Calculated properties

According to PBE0, InGaAl2P4 (space group P3m1) (-1.5% biaxial strain in the (0001) plane) has a theoretical lowest direct bandgap of 2.797 eV.
At the HSE06 level, cassiterite (SnO2) (-0.75% biaxial strain in the (110) plane) shows a theoretical lowest direct bandgap of 2.591 eV. Measurements on SnO2 (P42/mnm) find a band gap of 3.5 eV (n-type electrode).
At the LDA level, cubic Na2S (space group No. 225) shows a theoretical lowest direct bandgap of 2.479 eV.
At the PBE level, Bi2InGaO6 (space group P-6m2) (at 1.5 GPa) shows a theoretical lowest direct bandgap of 1.986 eV.
At the GW (G₀W₀@PBEsol) level, orthorhombic Pt3ZnO6 (space group No. 65) shows a theoretical lowest direct bandgap of 1.024 eV.
According to vdW-DF, orthorhombic Mg2CdSnO4 (space group No. 25) has a theoretical lowest direct bandgap of 1.671 eV.
According to LDA, cubic Ba7CaSn8O24 (space group No. 221) (remark: doubtful: the gap is so narrow that the bands may be crossed or inverted) has a theoretical lowest direct bandgap of 0.103 eV.
At the GW (G₀W₀@PBE) level, ZrTiSn2S8 (space group C2/m) shows a theoretical lowest direct bandgap of 0.799 eV.
At the LDA level, monoclinic Ru2GeSi (space group No. 4) (+3% uniaxial strain along [100]) (remark: doubtful: the gap is so narrow that the bands may be crossed or inverted) shows a theoretical lowest direct bandgap of 0.195 eV. In the lab, unstrained RuSi0.5Ge0.5 (alloy, P213) shows a band gap of 0.2 eV (electrical transport).
At the PBE0@PBE level, monoclinic Y2Bi2Se3Te3 (space group No. 8) (-1.5% biaxial strain in the (100) plane) shows a theoretical lowest direct bandgap of 2.119 eV.
At the HSE03 level, trigonal CdHgS2 (space group No. 156) (-1% uniaxial strain along [11-20]) shows a theoretical lowest direct bandgap of 0.903 eV.
According to HSE06@PBE, monoclinic Ge3Si (space group No. 8) (+2.25% shear strain between [001] and [010]) has a theoretical lowest direct bandgap of 0.785 eV.
At the GLLB-SC level, monoclinic TaVO5 (space group No. 10) (at 2.5 GPa) shows a theoretical lowest direct bandgap of 2.090 eV.
At the GW (G₀W₀@PBE) level, InAlO3 (space group I4/mcm) shows a theoretical lowest direct bandgap of 1.633 eV.
At the vdW-DF-cx level, a 2D sheet of GeSn3O4 shows a theoretical lowest direct bandgap of 2.701 eV.
According to r2SCAN, Ba2YInTe5 (space group Cmc21) has a theoretical lowest direct bandgap of 1.109 eV. Experimentally, it has a band gap of 1.36 eV (powder, diffuse reflectance).
According to HSE06@PBE, orthorhombic Sn3GeO8 (space group No. 71) has a theoretical lowest direct bandgap of 2.353 eV.
At the HSE06@PBE level, orthorhombic W2S3Se (space group No. 25) shows a theoretical lowest direct bandgap of 1.758 eV.
At the GW (G₀W₀@PBE) level, rhombohedral PbSiC2 (space group No. 160) shows a theoretical lowest direct bandgap of 1.488 eV.
At the r2SCAN level, monoclinic SnGe3S2Se2 (space group No. 6) (+0.8% biaxial strain in the (001) plane) shows a theoretical lowest direct bandgap of 1.309 eV.
At the PBEsol level, spinel CdGa2O4 (space group No. 227) (+1% biaxial strain in the (001) plane) shows a theoretical lowest direct bandgap of 1.734 eV. Measurements on unstrained CdGa2O4 (Fd-3m) find a band gap of 3.5 eV (powder, diffuse reflectance).
According to PBEsol, monoclinic CdSn2O3 (space group No. 12) (+1.2% uniaxial strain along [010]) has a theoretical lowest direct bandgap of 1.635 eV.
According to RPBE, CdZnO2 (space group R3m) (+1.5% biaxial strain in the (10-10) plane) (remark: doubtful: the gap is so narrow that the bands may be crossed or inverted) has a theoretical lowest direct bandgap of 0.044 eV.
According to PBEsol, cubic CsPbCl3 has a theoretical lowest direct bandgap of 2.082 eV.
At the GW (G₀W₀@PBE) level, orthorhombic Ge2SSe (space group No. 31) (-1% uniaxial strain along [100]) shows a theoretical lowest direct bandgap of 1.416 eV. Experimentally, unstrained Ge2SSe (alloy, Pnma) has a smallest direct gap of 1.38 eV (polarised absorption and photoreflectance).
At the r2SCAN level, trigonal Mg3ZnSe4 (space group No. 156) shows a theoretical lowest direct bandgap of 2.540 eV.
According to HSE06@PBE, a 2D sheet of AlBSb2 has a theoretical lowest direct bandgap of 1.507 eV.
At the HSE06@PBE level, LaLuSe3 (space group P21/m) shows a theoretical lowest direct bandgap of 2.279 eV.
According to rev-vdW-DF2, orthorhombic BaPbSn2O6 (space group No. 38) (+0.8% biaxial strain in the (001) plane) has a theoretical lowest direct bandgap of 1.390 eV.
At the LDA level, hexagonal BN (space group No. 187) (+1% uniaxial strain along [11-20], other dimensions held) shows a theoretical lowest direct bandgap of 4.256 eV. In experiments on BN (hexagonal (h-BN), P63/mmc), the smallest direct gap is 6.4 eV (film, 300 K, photocurrent spectroscopy).
At the GW (G₀W₀@PBE) level, trigonal InAl2N3 (space group No. 156) (on the lattice of GaAl2N3) shows a theoretical lowest direct bandgap of 2.685 eV.
According to PBE, InAl5P2As4 (space group Pmm2) has a theoretical lowest direct bandgap of 1.411 eV.